{"compound": "double hexagonal close-packed lanthanum", "system": "(0001) surface, 9.1 Å slab", "method": "PBE", "density of states within about 0.2 eV of the Fermi energy [states/eV per atom]": 2.078}
{"compound": "RuRhCo₂", "space_group": "P4/mmm", "system": "(110) surface, 5.6 Å slab", "method": "PBE", "workfunction [eV]": 4.85}
{"compound": "In2AlGa5N2As6", "space_group": "Cm", "method": "PET-OMAD-S (machine-learned potential)", "E_f [eV/atom]": -0.25}
{"compound": "ordered Mg₀.₂Zn₀.₈Te", "space_group": "R3m", "system": "(112̄0) surface, 4.3 Å slab", "method": "WC", "remark": "doubtful: it includes the strain energy of another functional's geometry", "surface energy γ [J m⁻²]": 0.30}
{"compound": "Zr3N2", "space_group": "R-3c", "method": "PBE", "density of states within about 0.2 eV of the Fermi energy [states/eV per atom]": 0.415}
{"compound": "ZrSnS2Se2", "system": "neutral Se vacancy in a sheet, 36-atom cell", "method": "PBE", "workfunction [eV]": 5.57}
{"compound": "Fe₄Ni₃PdB₈", "space_group": "Cm", "method": "MACE-MPA-0 (machine-learned potential)", "V/N [Å³ per atom]": 8.2}
{"compound": "ordered Hf₀.₂₅Ti₀.₇₅N", "space_group": "C2/m", "system": "(010) surface, 7.7 Å slab", "method": "r2SCAN", "remark": "doubtful: it includes the strain energy of another functional's geometry", "surface energy γ [J m⁻²]": 2.99}
{"compound": "ordered AlP₀.₈As₀.₂", "space_group": "I4̄", "method": "revTPSS", "remark": "doubtful: it includes the strain energy of another functional's geometry", "E_f [eV/atom]": -0.56}
{"compound": "beta-GaAlO₃", "system": "(100) surface, 11.8 Å slab", "method": "HSE06@PBE", "calculated energy band gap [eV]": 4.74, "lab value": "GaAlO3 (alloy, R-3c): band gap = 6.45 eV (film, XPS energy-loss onset)"}
{"compound": "monoclinic gallium(III) oxide", "system": "(110) surface, 6.0 Å slab", "method": "PBE0@PBE", "remark": "doubtful: the cells may differ in a second way, such as a distortion that only some of them made, so their differences needn't come from the stated change", "ionization potential (IP) [eV]": 9.01}
{"compound": "Na₂FeCdAs₂", "space_group": "P4̄m2", "system": "(001) surface, 14.4 Å slab", "method": "PBEsol", "surface energy γ [J m⁻²]": 0.23}
{"compound": "β-RuP4", "space_group": "P-1", "system": "neutral Ru-on-P antisite (site 1 of 6), 30-atom cell, P-rich", "method": "PBEsol", "formation energy [eV]": 5.18}
{"compound": "NbMoAs₄", "space_group": "C2/m", "system": "(100) surface, 16.8 Å slab", "method": "PBEsol", "remark": "doubtful: it includes the strain energy of another functional's geometry", "surface energy γ [J m⁻²]": 0.50}
{"compound": "NbVO₅", "space_group": "Pmn2₁", "system": "(100) surface, 5.6 Å slab", "method": "LAK", "E_vac − E_CBM [eV]": 5.05}
{"compound": "GaAl₃P₃As", "space_group": "R3m", "system": "(112̄0) surface, 5.8 Å slab", "method": "HSE06", "remark": "doubtful: the step to a band edge, which was taken from another method's bands, may not hold here", "calculated lowest direct bandgap [eV]": 1.042}
{"compound": "TiZrN2", "space_group": "R-3m", "system": "O substituting for N, 1 in 14", "method": "PBE", "substitution energy E_sub [eV]": -1.73}
{"compound": "HfSnPt2S8", "system": "sheet", "method": "PBE", "remark": "doubtful: it includes the strain energy of another functional's geometry", "E_f [eV/atom]": -0.62}
{"compound": "Al₂InB₃Sb₅As", "space_group": "P1", "method": "PET-OMat-S (machine-learned potential)", "E_f [eV/atom]": 0.27}
{"compound": "Ga₃AlN₃P", "space_group": "Cm", "system": "(010) surface, 5.0 Å slab", "method": "rev-vdW-DF2", "E_vac − E_CBM [eV]": 4.26}
{"compound": "ordered Mg₀.₈Zn₀.₂S", "space_group": "C2/m", "system": "neutral Vac(S) (next to 6 Mg), 30-atom cell, chemical potentials of the pure elements", "method": "PET-OMat-S (machine-learned potential)", "formation energy [eV]": 4.27}
{"compound": "TiMoN2", "space_group": "P-6m2", "system": "(11-20) surface, 5.7 Å film", "method": "PBEsol", "surface energy γ [J m⁻²]": 2.96}
{"compound": "Bi₂InSbTe₆", "system": "neutral Vac(Te) (next to 2 Bi and 1 In) in a sheet, 20-atom cell, chemical potentials of the pure elements", "method": "PBEsol", "remark": "doubtful: it includes the strain energy of another functional's geometry", "formation energy [eV]": 1.22}
{"compound": "In₂GaAs₃", "space_group": "P3m1", "system": "(112̄0) surface, 4.3 Å slab", "method": "MACE-MPA-0 (machine-learned potential)", "surface energy γ [J m⁻²]": 0.41}
{"compound": "tetragonal zirconium dioxide", "method": "HSE06", "calculated energy band gap [eV]": 5.70, "lab value": "band gap = 5.8 eV (tetragonal)"}
{"compound": "ordered Al₁.₅Ga₀.₅O₃", "space_group": "Cm", "system": "neutral Vac(O) (site 5 of 6), 40-atom cell, chemical potentials of the pure elements", "method": "r2SCAN+D3(BJ)-ATM", "formation energy [eV]": 7.13}
{"compound": "ordered Hf₀.₅Zr₀.₅O₂", "space_group": "Pmmn", "system": "neutral Vac(O) (site 2 of 4), 48-atom cell, chemical potentials of the pure elements", "method": "PBE", "formation energy [eV]": 5.70}
{"compound": "Cd₃S₂Se", "space_group": "Cm", "system": "neutral Vac(Se) (site 1 of 2), 36-atom host supercell", "method": "WC", "calculated largest eigenvalue gap in the neighborhood of the Fermi level [eV]": 1.573, "calculated HOMO-LUMO energy gap ΔEHL [eV]": 1.573}
{"compound": "rhombohedral LN", "space_group": "R3c", "method": "PBEsol", "static relative permittivity": 38.5, "lab value": "static permittivity = 28 (single crystal, along polar axis)"}
{"compound": "beta-LiPb", "space_group": "Pm3̄m", "system": "(110) surface, 7.4 Å slab", "method": "PBE+D3", "density of states within about 0.2 eV of the Fermi energy [states/eV per atom]": 0.340}
{"compound": "Si₂GeC", "space_group": "P4̄m2", "method": "GFN1-xTB (tight binding)", "density of states within about 0.4 eV of the Fermi energy [states/eV per atom]": 0.113, "Voigt–Reuss–Hill shear modulus [GPa]": 65.95, "Hill-averaged Young's modulus [GPa]": 168.3, "Hill-averaged Poisson ratio": 0.276, "polycrystalline longitudinal sound velocity [km/s]": 7.713, "polycrystalline transverse sound velocity [km/s]": 4.289}
{"compound": "Sn2S2SeTe", "space_group": "P3m1", "system": "neutral H interstitial, 36-atom cell, from the pure elements", "method": "PBE+D3(BJ)", "formation energy [eV]": 0.35}